Computed values

ReWS3Se (P3m1, trigonal) by r²SCAN+D3(BJ) -> formation energy -0.63 eV per atom
NbW3CN3 (Pmm2) by r²SCAN+SOC -> formation energy -0.51 eV per atom
TaNb2Ga (P4/mmm, tetragonal) by hybrid DFT (HSE06) -> formation energy -0.27 eV per atom
MnCo2Al (Fm-3m, cubic) by DFT (LDA) -> formation energy -0.33 eV per atom; vs measured: MnCo2Al (alloy, Pm-3m): formation enthalpy = -110.4 kJ/mol (298 K, high-temperature direct synthesis calorimetry)
SrPdGa3 (I4mm, tetragonal) by DFT-PBEsol -> formation energy -0.61 eV per atom
Hf2N2S (Immm, orthorhombic) by DFT (LDA) (remark: doubtful: it includes the strain energy of another functional's geometry) -> formation energy -1.97 eV per atom
RaSrSeTe (R3m, rhombohedral) by hybrid DFT (HSE06) -> formation energy -2.03 eV per atom
NbMoSi4C6 (P3m1) by BLYP (remark: doubtful: it includes the strain energy of another functional's geometry) -> formation energy 0.00 eV per atom